## In6NP2As3 [P3m1]
GGA-PBEsol results
E_form: -0.1 eV/atom

## L12 LaSn3 [Pm-3m], +2.25% uniaxial strain along [001], other dimensions held
PET-MAD-S 1.6 (machine-learned potential) results
lowest zone-centre optic mode frequency (negative when imaginary): 33.61 1/cm

## cobalt platinum silicide (CoPt3Si8) [Pmmm]
GGA-PBEsol results
cell volume per atom: 15 Å³ per atom

## tantalum cadmium selenide (TaCdSe2) [P-6m2]
GGA-PBE results
E_form: -0.6 eV/atom

## CuAlSiSe4 [I-4], -1.5% biaxial strain in the (001) plane
GGA-PBE results
cell volume per atom: 23 Å³ per atom

## NaSbTe2 [R-3m]
HSE06@PBE results
calculated direct gap Eg,dir: 1.493 eV
experimental value: NaSbTe2 (alloy, Fm-3m): band gap 0.47 eV

## cesium beryllium nickel fluoride (CsBe3NiF9) [P-6c2]
r²SCAN results
maximum spin magnetic moment on a single atom: 1.790 Bohr magnetons

## scandium lutetium aluminum oxide (Sc2LuAlO6) [P-6m2], +3% uniaxial strain along [0001], other dimensions held
GGA-PBEsol results
average nearest-neighbour interatomic distance: 2.025 Å
minimum first-shell distance around Al: 1.840 Å
longest Al–neighbour distance in the first coordination sphere: 1.976 Å

## β-MoB [Cmcm]
LDA results
cell volume per atom: 10 Å³ per atom
experimental value: MoB (I41/amd): volume 10.23 Å³/atom (diffraction)

## chromium aluminum boride (Cr2AlB2) [Cmmm]
PET-OMat-S (machine-learned potential) results
cell volume per atom: 9 Å³ per atom

## ordered Ge0.25Sn0.75C [Pmm2]
rev-vdW-DF2 results
E_form: 0.7 eV/atom

## NbNiGe2Si2 [C2]
GGA-PBE results
density of electronic states g(E) within roughly 0.2 eV on either side of the Fermi level: 0.723 states/eV per atom

## scandium indium gallium nitride (Sc3InGa2N6) [C2]
rSCAN results
remark: doubtful: it includes the strain energy of another functional's geometry
E_form: -1.1 eV/atom

## LaAl6 intermetallic [Pm-3m]
GGA-PBEsol results
cell volume per atom: 31 Å³ per atom

## rutile NbO2 [P42/mnm]
LAK results
remark: doubtful: it includes the strain energy of another functional's geometry
E_form: -2.8 eV/atom
experimental value: formation enthalpy -2.75 eV/atom (rutile type)

## Mn6FeNi7 [P4/mmm], -1.5% biaxial strain in the (001) plane
GGA-PBE results
lattice parameter a: 2.886 Å
lattice constant c: 20.73 Å
calculated density: 7.658 g/cm^3
average nearest-neighbour interatomic distance: 2.517 Å
minimum first-shell distance around Fe: 2.482 Å
longest Fe–neighbour distance in the first coordination sphere: 2.482 Å